Computed values

## ferroelectric lithium niobate
SevenNet-l3i5 (machine-learned potential) results
volume: 11.1 Å³/atom
experiment: volume 10.62 Å³/atom (diffraction)

## WMo4 (I4/m), +0.5% biaxial strain in the (100) plane
EAM (force field) results
volume: 15.8 Å³/atom

## V$_{3}$NbO$_{8}$ (C2/m)
GGA-PBEsol results
volume: 10.2 Å³/atom

## SnSi4Ge5 (Cm), +1.6% uniaxial strain along [001]
PET-OMAD-S (machine-learned potential) results
volume: 22.7 Å³/atom